According to evGW0@r2SCAN, hafnium germanate (HfGeO4) (space group Cmmm) ((001) plane strained biaxially by +1%) has a calculated bandgap energy of 3.85 eV.
At the WC level, Rh3Ti (space group Pm-3m) (uniaxially strained by +3% along [001]) shows a calculated bandgap energy of 0.00 eV. As measured, unstrained Rh3Ti (Pm-3m) has a band gap of 0 eV (a metal, no gap).
According to SCAN, ordered GaAs0.5Sb0.5 (space group P-4m2) (remark: doubtful: the gap is so narrow that the bands may be crossed or inverted) has a calculated bandgap energy of 0.12 eV. Experiment gives GaAs0.5Sb0.5 (alloy, F-43m) a band gap of 0.81 eV.
At the HSE06 hybrid DFT level, Hg3Mg4O7 (space group I4/mmm) shows a calculated bandgap energy of 0.00 eV.
At the DFT (PBEsol) level, Pb2CaSrTeS3 (space group Pm) shows a calculated bandgap energy of 1.50 eV.
At the HSEsol level, RuTe2 (space group Pa-3) (at 1 GPa) shows a calculated bandgap energy of 0.68 eV. Measurements on RuTe2 (Pa-3) at ambient pressure find a band gap of 0.39 eV (single crystal, optical absorption).
At the r2SCAN+D3(BJ) level, α-bismuth telluride (at 1.5 GPa) shows a calculated bandgap energy of 0.57 eV. Experiment gives Bi2Te3 (R-3m) at ambient pressure a band gap of 0.15 eV (0 K).
At the r2SCAN+SOC level, PtIrW2 (space group Pmmm) shows a calculated bandgap energy of 0.00 eV.